{"formula": "Mg4Zn3O7", "sg": "R-3m, No. 166", "xc": "DFT (r2SCAN)", "volume [Å³/atom]": 9.5}
{"formula": "2H-carborundum", "lab value": "volume = 10.34 Å³/atom (diffraction)", "xc": "revPBE", "volume [Å³/atom]": 10.6}
{"formula": "HfTa2Nb3C6", "sg": "Cm", "case": "+1.5% biaxial strain in the (100) plane", "xc": "DFT (r2SCAN)", "computed band gap [eV]": 0.00}
{"formula": "MnHg3", "sg": "P4/mmm, No. 123", "xc": "DFT-PBE", "density [g/cm³]": 12.74, "mean distance to the nearest neighbour [Å]": 3.083, "lattice constant a [Å]": 4.518, "lattice constant c [Å]": 4.195, "mean distance from the Hg site to its 12 nearest neighbours [Å]": 3.120}
{"formula": "ordered PbSe0.75S0.25", "sg": "Pm-3m, No. 221", "xc": "GW (G0W0@PBEsol)", "computed smallest direct gap [eV]": 0.582}
{"formula": "4H-Ge", "sg": "P63/mmc", "xc": "LAK", "computed band gap [eV]": 0.17}
{"formula": "dibismuth tritelluride", "sg": "R-3m, No. 166", "case": "+1.6% biaxial strain in the (0001) plane", "lab value": "unstrained Bi2Te3 (R-3m): volume = 33.87 Å³/atom (diffraction)", "xc": "GFN1-xTB (tight binding)", "volume [Å³/atom]": 30.5}
{"formula": "TaSiC2", "sg": "P3m1, No. 156", "xc": "MS2", "remark": "doubtful: it includes the strain energy of another functional's geometry", "formation energy [eV/atom]": 0.18}
{"formula": "AuGa3", "sg": "Amm2, No. 38", "xc": "DFT-PBEsol", "density of states within about 0.2 eV of the Fermi level [states/eV per atom]": 0.356}
{"formula": "Pb4SSe2Te", "sg": "P3m1", "xc": "DFT-PBEsol", "hole mass (harmonic mean over directions) [m_e]": 0.620}
{"formula": "SiBC", "sg": "P-6m2, No. 187", "xc": "DFT-PBE", "density of states within about 0.2 eV of the Fermi level [states/eV per atom]": 0.210, "mean Fermi velocity [10⁵ m/s]": 12.63}
{"formula": "ScInN2", "sg": "P-3m1", "xc": "DFT-PBE", "formation energy [eV/atom]": -0.79}
{"formula": "Sr2BiNbO6", "sg": "P4/mmm, No. 123", "case": "at 10 GPa", "xc": "DFT-PBE", "volume [Å³/atom]": 14.5}
{"formula": "HfTi3Si4", "sg": "Pm", "case": "+2% uniaxial strain along [010]", "xc": "PET-OMat-S (machine-learned potential)", "volume [Å³/atom]": 15.7}
{"formula": "zinc blende Si0.5Ge0.5", "xc": "hybrid DFT (HSE06)", "computed smallest direct gap [eV]": 2.158}
{"formula": "Al2NP", "sg": "P3m1, No. 156", "case": "+2% biaxial strain in the (0001) plane, other dimensions held", "xc": "PET-OMat-S (machine-learned potential)", "energy relative to the unstrained cell [meV/atom]": 8.971, "mean in-plane stress, positive in tension [GPa]": 4.475}
{"formula": "ZrVS4", "sg": "P-3m1, No. 164", "xc": "PBE+D3(BJ)", "net magnetic moment [μB/atom]": 0.17}
{"formula": "Nb4AlC3", "sg": "P63/mmc, No. 194", "case": "+1.5% uniaxial strain along [1-100]", "xc": "DFT (r2SCAN)", "density of states within about 0.4 eV of the Fermi level [states/eV per atom]": 0.279}
{"formula": "Sn6S3Se2Te", "sg": "P4/mmm, No. 123", "xc": "DFT-PBE", "volume [Å³/atom]": 27.4}
{"formula": "Ga2AsN", "sg": "R3m, No. 160", "xc": "DFT-PBE", "density of states within about 0.2 eV of the Fermi level [states/eV per atom]": 0.144, "Drude plasma energy (along c) [eV]": 1.537, "resistivity times mean free path, ρλ (mean over directions) [10⁻¹⁶ Ω m²]": 48.33, "resistivity times mean free path, ρλ (in the basal plane) [10⁻¹⁶ Ω m²]": 37.90, "resistivity times mean free path, ρλ (along c) [10⁻¹⁶ Ω m²]": 107.4}
{"formula": "Se", "sg": "P3121", "xc": "DFT (LDA)", "energy relative to the C2/m structure [meV/atom]": -78.49}
{"formula": "TlGaSSe", "sg": "P-6m2, No. 187", "xc": "hybrid DFT (HSE06)", "computed band gap [eV]": 0.82}
{"formula": "AuFeTe2", "sg": "Cm", "case": "+4.5% uniaxial strain along [100]", "xc": "DFT-PBEsol", "computed band gap [eV]": 0.00}
{"formula": "Fe4CoO5", "sg": "I4/mmm, No. 139", "xc": "AM05", "net magnetic moment [μB/atom]": 1.90}